Within HSE06, Rb₂AuBr₃Cl [#38] is found to have an atomic volume of 38 Å³/atom.
Within HSE06, BAs [Fm-3m] (remark: doubtful: it includes the strain energy of another functional's geometry) is found to have an enthalpy of formation of 1.0 eV atom⁻¹.
Within AM05, ordered Ga₀.₈Al₀.₂Sb₀.₆As₀.₄ [#44] is found to have an enthalpy of formation of -0.2 eV atom⁻¹.
Ag₂B [#194] was studied in PBEsol, where its wavenumber of the lowest-lying optical phonon at the Brillouin zone centre (negative if imaginary) equals 58.56 cm^-1.
Within r2SCAN, MnFeZn₄ [#123] (-0.8% uniaxial strain along [100]) is found to have a wavenumber of the lowest-lying optical phonon at the Brillouin zone centre (negative if imaginary) of 85.04 cm^-1.
Within SevenNet-l3i5 (machine-learned potential), Sr₂ScSbO₆ [#12] is found to have a K0 of 139 GPa.
ScIn₂N₃ [#44] was studied in TASK, where its computed band gap equals 2.0 eV.
Sr2Bi2O7 [Imma] (+0.5% biaxial strain in the (010) plane) was studied in PBEsol, where its E_strained − E_unstrained equals 0.440 meV atom⁻¹ and its mean biaxial stress (tension positive) equals 0.927 GPa.
CoNi₅ [#123] (-1.6% uniaxial strain along [110]) was studied in MACE-MPA-0 (machine-learned potential), where its atomic volume equals 11 Å³/atom.
Within r2SCAN, MgHe₂TiF₆ [#225] is found to have an enthalpy of formation of -3.0 eV atom⁻¹.
AgTaO3 [R-3c] was studied in r2SCAN, where its atomic volume equals 12 Å³/atom. Experiment gives AgTaO3 (R3c) a volume of 12.10 Å³/atom (diffraction).
Within r2SCAN, PbSnSSe [R3m] (at 1 GPa) (remark: without LO-TO splitting) is found to have an ω_max(Γ) of 232 cm^-1.
Within LDA, Mn₂OSe [#122] (remark: not the ground state) is found to have a net spin moment of 2.4 μ_B/atom.
MgMoN₂ [#194] (+1.6% biaxial strain in the (11-20) plane) was studied in PBEsol, where its E_strained − E_unstrained equals 8.374 meV atom⁻¹ and its mean biaxial stress (tension positive) equals 8.773 GPa.
Rb2CaThSe4 [P2/m] was studied in DD-PBE0, where its computed band gap equals 3.3 eV.
CaMgIn₂ [#225] was studied in r²SCANh, where its atomic volume equals 25 Å³/atom.
NiAu₂CuSn₂ [#71] (+2.25% uniaxial strain along [001]) was studied in r2SCAN, where its computed band gap equals 0.0 eV.
MgHg3SeTe3 [R3m] (+0.8% biaxial strain in the (0001) plane) was studied in r2SCAN, where its lattice strain perpendicular to the (0001) planes equals -0.660 %.
Within LDA, alpha-ThSi2-type lanthanum digermanide [#141] (remark: without LO-TO splitting) is found to have an ω_max(Γ) of 211 cm^-1.
NbIrTiAl [#216] was studied in r2SCAN (remark: not the ground state), where its atomic volume equals 16 Å³/atom.
Within r2SCAN, Ag₃In [#194] is found to have an enthalpy of formation of -0.1 eV atom⁻¹.
Within r2SCAN, MgLaZn₂Ga [#119] is found to have a ρ of 5.792 g/cm3, an average nearest-neighbor distance of 2.714 Å, a lattice parameter a of 4.332 Å, a unit-cell parameter c of 11.12 Å and a Ga-site bond length averaged over the 4 nearest neighbours of 2.658 Å.
SrNi₂Al₉ [#191] was studied in MACE-MPA-0 (machine-learned potential), where its enthalpy of formation equals -0.4 eV atom⁻¹.
ordered LiAgSe₀.₂₅S₀.₇₅ [#8] was studied in r2SCAN, where its enthalpy of formation equals -0.8 eV atom⁻¹.
Pb₄HgTeSe₄ [#87] was studied in PBEsol, where its atomic volume equals 28 Å³/atom.
ordered KZnAs₀.₅Sb₀.₅ [#187] was studied in PET-OMat-S (machine-learned potential), where its elastic stiffness c44 equals 11.22 GPa, its Poisson's ratio (Hill) equals 0.208, its vL (polycrystal) equals 3.744 km s⁻¹, its polycrystalline transverse sound velocity equals 2.273 km s⁻¹ and its Debye characteristic temperature from elastic data equals 240.5 K.
barium aluminate [#40] (+1% biaxial strain in the (001) plane) was studied in rigid-ion Morse (force field), where its atomic volume equals 15 Å³/atom. Experiment gives unstrained BaAl2O4 (P6322) a volume of 14.88 Å³/atom (diffraction).
Within r²SCAN+rVV10, SrMg₃SnN₄ [#8] is found to have a computed band gap of 1.4 eV.
Within r²SCAN+rVV10, MnCo4Ga3 [R-3m] (-3.6% biaxial strain in the (0001) plane, other dimensions held) is found to have an electronic density of states near the Fermi level (within about 0.2 eV) of 0.491 states/eV per atom, a spin polarisation near the Fermi level of 38.93 %, a maximum local spin moment of 3.145 Bohr magnetons, an E_strained − E_unstrained of 49.08 meV atom⁻¹ and a mean biaxial stress (tension positive) of -20.70 GPa.
Within PBEsol, Na2CuSbS4 [I-42m] is found to have a wavenumber of the lowest-lying optical phonon at the Brillouin zone centre (negative if imaginary) of 70.00 cm^-1.
Within r²SCAN+rVV10, L12 TiNi3 [Pm-3m] is found to have a computed band gap of 0.0 eV.
YGaF₆ [#225] was studied in WC, where its effective mass of electrons equals 0.61 m_0.